Calculated properties

r2SCAN run on HfMn6GaSn5 (P-6m2) finished: bulk modulus = 69 GPa
r²SCAN+rVV10 run on Cu2MgGeSe4 (I-42m) finished: shear modulus = 24 GPa, Young's modulus = 65 GPa
r2SCAN run on (110) D022 tantalum trialuminide surface finished: surface energy = 2.0 J/m2
r2SCAN run on (11-20) CuPt-ordered GaAlAs2 surface (R3m) (remark: on (11−20), with the saddle 0.70 eV below the gas) finished: barrier to splitting gaseous H2O in r2SCAN = 0.00 eV
r²SCAN+rVV10 run on MnPdTe4 (C2/m), (100) surface finished: surface energy = 0.3 J/m2
PBEsol run on ScTi2Pb (Cmcm) finished: computed band gap = 0.0 eV
r2SCAN run on dirhodium trioxide(II), (100) surface plane finished: surface energy = 1.6 J/m2
the study of a defect in DD-RSH-CAM (with r²SCAN's lattice and size correction) run on Ga2SnO4 (Ama2), interstitial hydrogen (H_{i}) finished: defect's donor level by DD-RSH-CAM, below the conduction-band bottom = 1.72 eV, defect's acceptor level by DD-RSH-CAM, above the valence-band top = 3.50 eV, defect's deepest level by DD-RSH-CAM, from the nearer band edge = 1.72 eV, formation energy of interstitial H⁺ at the valence-band top, from H2 gas, by DD-RSH-CAM = -1.90 eV
r2SCAN run on Au2CdSn (Pm) finished: bulk modulus = 76 GPa
r2SCAN run on BaPd2Zn2 (Fddd), (101) surface finished: work function = 3.2 eV
r2SCAN run on HfVSi (P4/nmm) finished: shear modulus = 80 GPa, Young's modulus = 207 GPa
r2SCAN run on Tb2Hf2O7 (Fd-3m) (remark: 4f moments left out) finished: magnetic moment = 0.0 μB/atom
r2SCAN run on (110) Hf6CN2 surface (C2/m) finished: work function = 3.2 eV
r2SCAN run on BaLaSn (I4/mmm) finished: volume = 40 Å³/atom
r2SCAN run on Nb2N (Pnma) finished: volume = 14 Å³/atom
r2SCAN run on Gd8BiAl7O24 (P-1) finished: computed band gap = 3.1 eV
r²SCAN+rVV10 run on Ag16Sn7WTe8S16 (Fmm2), (101) surface (remark: may be polar) finished: surface energy = 0.4 J/m2
r2SCAN run on FeRhAl2 (P4/mmm) finished: largest atomic moment = 2.21 μB, magnetisation = 0.00 T, size of the spin polarisation at Fermi level = 0.00 %, lead of parallel spins over the best other order = -47 meV per magnetic atom
r2SCAN run on (11-1) Sr2RuTaO6 surface (C2/m) finished: surface energy = 1.3 J/m2
r²SCAN+rVV10 run on rock-salt YS (Fm-3m) finished: shear modulus = 50 GPa, Young's modulus = 128 GPa [experiment: shear modulus = 48.88 GPa (single crystal, isotropic average of ultrasonic single-crystal elastic constants), Young's modulus = 125.5 GPa (single crystal, isotropic average of ultrasonic single-crystal elastic constants)]
r²SCAN+U run on SrCoRuO5 (P21/c) finished: bulk modulus = 101 GPa
PBEsol run on Zr4PdCd (P4/mmm) finished: volume = 21 Å³/atom
r2SCAN run on (131) CoTh3Te2 surface (C2/m), NM calculation finished: work function = 3.2 eV
r²SCAN, against HSE06's band edges run on Ca3SbBO3 (P63/mmc), interstitial fluorine (F_{i}) finished: defect's acceptor level, above the valence-band top = 0.96 eV, defect's deepest level, from the nearer band edge = 0.96 eV
r2SCAN run on (110) Mn6Fe7 surface (P-1) finished: work function = 3.8 eV
r²SCAN+U run on Mn2FeTaO6 (R3) finished: bulk modulus = 168 GPa
r2SCAN run on Sc2Zr2Co2In5 (P2/m) finished: volume = 20 Å³/atom
HSE06 run on Li2ZnSnO4 (P2/m) finished: magnetic moment = 0.0 μB/atom
r2SCAN run on (101) Rb2AgIn7 surface (P4mm) finished: surface energy = 0.5 J/m2
r2SCAN run on Ba4LaO5 (R-3m), face: (1 0 10) finished: mean surface energy of the equilibrium shape = 0.42 J/m², flatness of the equilibrium shape = 1, elongation of the equilibrium shape = 1.04, formation energy of a 5 nm particle = -2.751 eV per atom
r²SCAN+rVV10 run on Er6MnBi2 (P-62m) finished: formation energy = -0.6 eV/atom
r2SCAN run on Sc36CP12S24 (Pmm2), NM calculation finished: computed band gap = 0.0 eV